VSr2BaO5 (No. 140) | PBE+U | largest local spin magnetic moment μ_spin 0.950 Bohr magnetons
Co3Li4OF8 (No. 8) | HSE06 | largest local spin magnetic moment μ_spin 2.664 Bohr magnetons
CoO (I-4m2), +1.2% shear strain between [110] and [001] | PBEsol+U | largest local spin magnetic moment μ_spin 2.548 Bohr magnetons; vs expt.: unstrained CoO (Fm-3m): ordered moment = 3.864 μB (for Co, 100 K, neutron powder diffraction)
VOBrI, 2D sheet, on the lattice of NbOBrI | GGA-PBE | largest local spin magnetic moment μ_spin 1.044 Bohr magnetons
Mn3GeC2 (No. 194) | GGA-PBE | largest local spin magnetic moment μ_spin 2.140 Bohr magnetons
Cr4Ni3SrO12 (No. 204) | r²SCAN | largest local spin magnetic moment μ_spin 2.250 Bohr magnetons
CoAu2O4 (Pnma) | PBE+U | largest local spin magnetic moment μ_spin 2.670 Bohr magnetons
VPbO3 (No. 99) | r²SCAN | largest local spin magnetic moment μ_spin 1.007 Bohr magnetons
Mn3Ti3Si8 (No. 25) | GGA-PBE | largest local spin magnetic moment μ_spin 1.490 Bohr magnetons
Fe3O4 (No. 109) | GGA-PBE | largest local spin magnetic moment μ_spin 3.866 Bohr magnetons; vs expt.: Fe3O4 (Fd-3m): ordered moment = 3.7 μB (powder, for Fe, 298 K, B (octahedral) site, room temperature uncertain)
GdSr2As2P4 (No. 14) | PBE+U | largest local spin magnetic moment μ_spin 6.980 Bohr magnetons
FeLa2BiO6 (R-3), +1.6% uniaxial strain along [1-100], other dimensions held | r²SCAN | largest local spin magnetic moment μ_spin 4.091 Bohr magnetons | strain energy 2.464 meV/atom | uniaxial stress (tension positive) 3.725 GPa
BiSbCr2O6 (No. 146) | r²SCAN | largest local spin magnetic moment μ_spin 2.922 Bohr magnetons
GdCo6Ge6 (Cmcm) | PBE+U | largest local spin magnetic moment μ_spin 6.910 Bohr magnetons
titanite-type MnSi2O5, spins ferromagnetic | PBEsol+U | largest local spin magnetic moment μ_spin 4.639 Bohr magnetons
CrLiOS (No. 156) | HSE06 (remark: not the ground state) | largest local spin magnetic moment μ_spin 2.556 Bohr magnetons
NiPtCoMn (No. 74), -3% biaxial strain in the (001) plane | GGA-PBEsol | largest local spin magnetic moment μ_spin 2.818 Bohr magnetons | strain energy 33.49 meV/atom
RhNiLiF6 (No. 102) | PBE+U | largest local spin magnetic moment μ_spin 1.840 Bohr magnetons
brunogeierite (GeFe2O4), spins alternating (001) planes | r2SCAN+rVV10 | largest local spin magnetic moment μ_spin 3.607 Bohr magnetons; vs expt.: GeFe2O4 (Fd-3m): ordered moment = 4.05 μB (for Fe, the largest amplitude of a modulated moment, at 1.8 K, by neutron diffraction, on a powder)
AlFeBa2O5 (No. 74) | PBE+U | largest local spin magnetic moment μ_spin 4.220 Bohr magnetons
Sb2FeGaO6 (No. 146), -1% biaxial strain in the (0001) plane | GGA-PBEsol | largest local spin magnetic moment μ_spin 3.914 Bohr magnetons | strain energy 2.451 meV/atom | avg. in-plane stress (+ = tension) -2.882 GPa
Re4GdP12 (No. 204) | PBE+U | largest local spin magnetic moment μ_spin 6.890 Bohr magnetons
FeBaPO5 (No. 5) | PBE+U | largest local spin magnetic moment μ_spin 4.160 Bohr magnetons
Mn2ScSbO6 (No. 225) | GGA-PBEsol (remark: not the ground state) | largest local spin magnetic moment μ_spin 4.598 Bohr magnetons; vs expt.: Mn2ScSbO6 (R3): ordered moment = 4.62 μB (for Mn, 4 K, neutron powder diffraction)